PBEsol run on NiCu (P-6m2, hexagonal), (11-20) surface plane, 8.6 Å film finished: mean nearest-neighbour distance = 2.396 Å, height difference between the highest and lowest nuclei in the film = 7.372 Å, closest atom–atom distance = 2.340 Å
PBE+rVV10L run on AlCu (R-3m), (10-10) surface, 4.8 Å film finished: E_vac − E_F = 4.47 eV
PET-OMAD-S (machine-learned potential) run on ordered Ta0.5Nb0.5As0.5P0.5 (Imm2, orthorhombic), (010) surface plane, 3.4 Å film finished: E_surf = 2.09 J m-2
LDA run on YNbO4 (P2/c, monoclinic), (001) surface plane, 7.9 Å film (remark: doubtful: it includes the strain energy of another functional's geometry) finished: E_surf = 1.37 J m-2
r2SCAN run on ordered In0.75Al0.25P0.75Sb0.25 (R3m, rhombohedral), neutral V_{Sb}, 32-atom cell, from the pure elements (remark: doubtful) finished: formation enthalpy = 1.39 eV
PW91 run on Li2AsPSe4 (P1) finished: volume per atom = 22.2 Å^3/atom
PBE+D3(BJ) run on HfSeTe (P3m1, trigonal) finished: calculated bandgap energy = 0.00 eV
PBE run on Ti3CN2 (P-3m1, trigonal) (remark: doubtful: it includes the strain energy of another functional's geometry) finished: formation energy from the elements = -1.52 eV atom⁻¹
PBEsol run on KNaTiO3 (C2/c, monoclinic) finished: cell parameter a = 5.761 Å, unit-cell edge length b = 10.99 Å, unit-cell edge length c = 5.441 Å, theoretical density = 3.073 g/cm^3, mean nearest-neighbour distance = 2.067 Å, lattice parameter β (conventional cell) = 97.55 degrees
PBE+D3(BJ) run on SnSSe (P3m1, trigonal), Bi_{Se} (site 1 of 2), 1 in 8 finished: cell parameter a = 3.740 Å, unit-cell edge length c = 12.07 Å, average nearest-neighbor distance at the 3-coordinate dopant site = 3.038 Å, relative change in volume per atom = 1.113 %
r2SCAN+rVV10 run on ordered WSe0.5Te1.5 (P3m1, trigonal), I_{Te} (site 2 of 3), 1 in 12 finished: calculated widest gap in the density of states around E_F = 0.581 eV, calculated HOMO-LUMO gap = 0.000 eV
PBEsol run on YIn2N3 (Immm), (010) surface, 9.7 Å film finished: VBM depth below vacuum = 4.16 eV
PBE+D3(BJ) run on ZnSiN2 (R3m, rhombohedral), (11-20) surface plane, 7.6 Å film (remark: doubtful: it includes the strain energy of another functional's geometry) finished: E_surf = 1.47 J m-2
PBE0 run on Sc2YInO6 (R3, rhombohedral) finished: calculated widest gap in the density of states around E_F = 6.325 eV, calculated HOMO-LUMO gap = 6.325 eV
PBE0@PBE run on AlN (Fm-3m), (001) surface, 6.1 Å film finished: calculated smallest direct gap = 5.029 eV; vs measured: AlN (F-43m): smallest direct gap = 5.93 eV (film, spectroscopic ellipsometry)
MACE-MPA-0 (machine-learned potential) run on In2O3 (P3121, trigonal), (0001) surface plane, 7.4 Å film finished: E_surf = 1.16 J m-2
SevenNet-l3i5+D3(BJ) (machine-learned potential) run on 3R-WS2, 2D sheet, 3 layers finished: energy of cleavage = 0.57 J m-2
PBE run on SnS (Pnma, orthorhombic), (010) surface plane, 4.0 Å film finished: CBM depth below vacuum = 3.89 eV; vs measured: SnS (Pnma): electron affinity = 3.65 eV (single crystal, 300 K, XPS and IPES)
PET-MAD-S 1.6+D3(BJ) (machine-learned potential) run on Ge3HfSi2N8 (C2, monoclinic) finished: Debye temperature from elastic constants = 583.1 K
PW91 run on ordered ZnSe0.5Te0.5 (R3m, rhombohedral), (11-20) surface plane, 8.3 Å film (remark: doubtful: it includes the strain energy of another functional's geometry) finished: E_surf = 0.22 J m-2
PBEsol run on Ga (R-3m), (0001) surface, 6.1 Å film finished: electronic DOS in a window of about ±0.2 eV centered on the Fermi energy = 0.427 states/eV per atom
HSE06@PBE run on cassiterite (SnO2), neutral O_{i}, 24-atom cell finished: calculated widest gap in the density of states around E_F = 2.404 eV, calculated HOMO-LUMO gap = 2.404 eV; vs measured: SnO2 (P42/mnm): band gap = 3.5 eV (n-type electrode)
HSE06 run on ordered Sn0.5Ge0.5O2 (Cmmm, orthorhombic), (010) surface plane, 13.3 Å film finished: CBM depth below vacuum = 6.35 eV
PBE+D3(BJ) run on WMoTe4 (Pm) finished: formation energy from the elements = -0.16 eV atom⁻¹